First-principles data

tetragonal InTe (I4/mcm), +1.6% uniaxial strain along [001] | r2SCAN | median optical excitation energy: 3.241 eV | energy relative to the unstrained structure: 1.287 meV/atom | uniaxial stress σ (positive in tension): 0.803 GPa
C6H14N2 (#14), under biaxial strain of +2.25% in the (001) plane | r2SCAN+D3(BJ) | harmonic average of the effective mass of holes over crystal directions: 2.254 m_e
Cu4AgNi5Sb2 (#8) | MACE-MPA-0 (machine-learned potential) | E_f: 0.0 eV atom⁻¹
Pt2V2S6TeSe (#8) | HSE06 | theoretical band-gap energy: 0.0 eV
C2H6N10O2 (#2), under biaxial strain of +2% in the (001) plane | rVV10 | theoretical band-gap energy: 3.2 eV
MnTiTe4 (#12), under biaxial strain of -0.8% in the (100) plane | r2SCAN+rVV10 | maximum first-shell bond length around manganese: 2.742 angstrom | out-of-plane strain normal to (100): 1.106 %
NbTl2O3F (#107) | SevenNet-0 (machine-learned potential) | lowest q = 0 optical phonon frequency ν_opt (minus sign if imaginary): -79.68 cm^-1
AuNb8 (#139), under biaxial strain of +2% in the (001) plane | HSE12s | mean atomic volume: 18 Å³/atom
C6H18Cl4P2Si (#14) | PET-OMAD-S+D3(BJ) (machine-learned potential) | mean atomic volume: 10 Å³/atom [experiment: volume = 11.17 Å³/atom (120 K, diffraction)]
Au3PdNaC6N6 (#149), at 16 gigapascals | r2SCAN | a-axis lattice constant: 5.481 angstrom | lattice parameter c: 8.300 angstrom | mass density: 6.739 g/cm3 | mean distance to the closest neighbouring atom: 1.423 angstrom | minimum first-shell coordination distance d_min of Pd: 2.091 angstrom | maximum first-shell bond length around palladium: 2.091 angstrom
C2H6ISb (Pbca) | r2SCAN+D3(BJ)-ATM | mean atomic volume: 15 Å³/atom
CdTeMoO6 (#113) | rVV10 | mean atomic volume: 14 Å³/atom [experiment: volume = 14.05 Å³/atom (diffraction)]
MgBe3S3Se (Pmm2), on the lattice of CdBe3S3Se | B3PW91 | theoretical band-gap energy: 4.2 eV
MoNb2WSe8 (Pmm2) | PBEsol+SOC | mean density of states in a window of roughly ±0.4 eV centred on EF: 0.529 states/eV per atom
HgZnSe2 (P63mc) | Stillinger-Weber (force field) | lowest q = 0 optical phonon frequency ν_opt (minus sign if imaginary): 31.12 cm^-1
Pt3TcO6 (#65) | r2SCAN+SOC | mean density of states in a window of roughly ±0.2 eV centred on EF: 0.327 states/eV per atom